Ba<sub>2</sub>BiInSe<sub>5</sub> (space group Cmc2<sub>1</sub>) by HSE06 hybrid DFT → lattice parameter a 4.327 Å, cell length b 19.29 Å, unit-cell edge length c 13.34 Å [lab value: a = 4.328, b = 19.117, c = 13.181 Å (293 K, diffraction, on the paper's own axes)]
Nb2AlC MAX phase (space group P63/mmc), W substituting for Al, 1 in 8 by r2SCAN meta-GGA → lattice parameter a 3.104 Å, unit-cell edge length c 13.99 Å, average of the 12 shortest interatomic distances from the doping site 2.995 Å, per-atom volume change ΔV/V<sub>0</sub> 0.214 %
Ta<sub>3</sub>W<sub>2</sub>Mo<sub>3</sub> (space group R-3m), Sc<sub>Ta</sub>, 1 out of 12 by r2SCAN meta-GGA → lattice parameter a 9.080 Å, unit-cell edge length c 5.536 Å, average of the 8 shortest interatomic distances from the doping site 2.806 Å, per-atom volume change ΔV/V<sub>0</sub> 0.234 %
BaIrNiSi<sub>2</sub> (space group I-4m2), Ru<sub>Ir</sub>, 1 out of 5 by r2SCAN meta-GGA → lattice parameter a 3.954 Å, unit-cell edge length c 12.88 Å, average of the 4 shortest interatomic distances from the doping site 2.308 Å, per-atom volume change ΔV/V<sub>0</sub> -0.228 %
SmRu<sub>2</sub>P<sub>2</sub> (space group I4/mmm), S<sub>P</sub>, S doping level: 25% by GGA-PBEsol → lattice parameter a 3.966 Å, unit-cell edge length c 10.61 Å, average of the 5 shortest interatomic distances from the doping site 2.432 Å, per-atom volume change ΔV/V<sub>0</sub> 4.558 %
PuBr3-type NdBr<sub>3</sub> by rVV10 → lattice parameter a 4.173 Å, cell length b 12.59 Å, unit-cell edge length c 9.178 Å, theoretical density 5.291 g/cc, mean nearest-neighbor separation 2.993 Å, average layer spacing d<sub>avg</sub> 6.293 Å [lab value: a = 4.109, b = 12.66, c = 9.165 Å (powder X-ray diffraction, on the paper's own axes), density 5.35 g/cm³ (given as specific gravity)]
Ir<sub>3</sub>Ni<sub>5</sub>Si<sub>8</sub> (space group Cm) by r2SCAN meta-GGA → lattice parameter a 11.71 Å, cell length b 6.710 Å, unit-cell edge length c 5.248 Å
BaAu<sub>2</sub>SnS<sub>4</sub> (space group I222) by HSE06 hybrid DFT → lattice parameter a 6.548 Å, cell length b 8.110 Å, unit-cell edge length c 8.202 Å, theoretical density 5.934 g/cc, mean nearest-neighbor separation 2.454 Å, minimum atomic pair distance r<sub>min</sub> 2.324 Å [lab value: BaAu2SnS4 (orthorhombic, C2221): density 6.34 g/cm³ (calculated from lattice parameters)]
BaSrPtZn (space group R3m), Ca<sub>Sr</sub>, 1 out of 7 by r2SCAN meta-GGA → lattice parameter a 4.467 Å, unit-cell edge length c 24.37 Å, average of the 6 shortest interatomic distances from the doping site 3.101 Å, per-atom volume change ΔV/V<sub>0</sub> -0.900 %
Pt4Pd5In4 (space group P-1), Zn substituting for In, 1 in 8 by r2SCAN meta-GGA → lattice parameter a 4.097 Å, cell length b 7.452 Å, unit-cell edge length c 7.461 Å, average of the 12 shortest interatomic distances from the doping site 2.822 Å, per-atom volume change ΔV/V<sub>0</sub> -1.437 %
Ag2CO3 (space group P21/m), Ga substituting for Ag, 1 in 12 by GGA-PBEsol → lattice parameter a 3.217 Å, cell length b 9.601 Å, unit-cell edge length c 4.874 Å, average of the 3 shortest interatomic distances from the doping site 2.029 Å, per-atom volume change ΔV/V<sub>0</sub> 0.912 %
Na<sub>2</sub>ScTlCl<sub>6</sub> (space group R3) by r2SCAN meta-GGA → lattice parameter a 7.004 Å, unit-cell edge length c 19.21 Å